| Crystal | Symmetry | System | Theory | Atomic volume [Å³/atom] | experimental value |
|---|---|---|---|---|---|
| chalcopyrite ZnSnAs$_2$ | - | - | r²SCAN | 25.3 | volume 25.04 Å³/atom (diffraction) |
| Pb$_3$CdSe$_4$ | C2/m | -2.25% biaxial strain in the (010) plane | SevenNet-0 (machine-learned potential) | 27.8 | - |
| Th$_2$NAsO | P3m1 | +1% biaxial strain in the (0001) plane | SCAN+rVV10 | 20.0 | - |
| Li$_2$CaTiO$_4$ | I$\bar{4}$2m | - | HSE | 11.2 | - |
| Sc$_3$N | R$\bar{3}$c | - | SevenNet-0 (machine-learned potential) | 18.5 | - |
| MgIn2S4 | P-42m | - | GGA-PBEsol | 24.6 | MgIn2S4 (Fd-3m): volume 21.80 Å³/atom (diffraction) |
| Al$_7$Sn$_3$ | C2/m | - | HSE | 19.9 | - |
| MgRuO$_4$F | C2/m | - | GGA-PBEsol | 15.4 | - |